BaCdTl (P63/mmc)
functional: r2SCAN meta-GGA
net magnetic moment: 0.00 μB/atom

CdSnP8 (P1)
functional: r2SCAN meta-GGA
volume: 22.1 Å³/atom

Tl<sub>3</sub>NiSc<sub>5</sub> (P6<sub>3</sub>/mcm, No. 193)
functional: r2SCAN meta-GGA
density: 7.52 g/cm³
energy above competing phases: -1 meV/atom
cohesive energy: 3.85 eV/atom
states at Fermi level: 0.81 per eV per atom

W<sub>3</sub>Ti (P4/mmm, No. 123)
functional: r2SCAN meta-GGA
bulk modulus: 250 GPa

Na2Mn3S4 (Ibam)
functional: r2SCAN+rVV10
formation energy: -1.15 eV/atom

AcLiSiO<sub>4</sub> (Pbcn, No. 60)
functional: HSE06 hybrid DFT
formation energy: -3.06 eV/atom

βII-lithium zinc silicate
functional: HSE06 hybrid DFT
formation energy: -2.40 eV/atom

EuBa<sub>2</sub>SbO<sub>6</sub> (R-3, No. 148)
functional: the free ion's multiplets
free f ion's effective moment at 300 K: 3.1 μB

ZnGeO3 (Aem2)
functional: r2SCAN meta-GGA
formation energy: -1.70 eV/atom

InGaSe3 (R3m)
functional: DD-RSH-CAM with spin-orbit coupling
calculated band gap: 1.39 eV

CaAs<sub>2</sub>O<sub>6</sub> (P-31m, No. 162)
functional: r2SCAN+rVV10
density: 4.64 g/cm³
energy above competing phases: -96 meV/atom
cohesive energy: 4.82 eV/atom

Ag<sub>5</sub>SbTe<sub>4</sub> (Cmc2<sub>1</sub>, No. 36)
functional: GGA-PBE
formation energy: -0.05 eV/atom

TlAuP (C2/m, No. 12)
functional: r2SCAN+rVV10
formation energy: -0.07 eV/atom

Mo<sub>3</sub>CP (Cmcm, No. 63)
functional: r2SCAN meta-GGA
density: 8.60 g/cm³
energy above competing phases: 110 meV/atom
cohesive energy: 5.83 eV/atom
states at Fermi level: 0.65 per eV per atom

TlSe-type thallium indium diselenide
functional: rev-vdW-DF2
volume: 28.2 Å³/atom
observed: volume 27.90 Å³/atom (diffraction)

γ-iron orthosilicate, element: Fe
functional: r2SCAN, contact part
contact hyperfine field at Fe: 27.0 T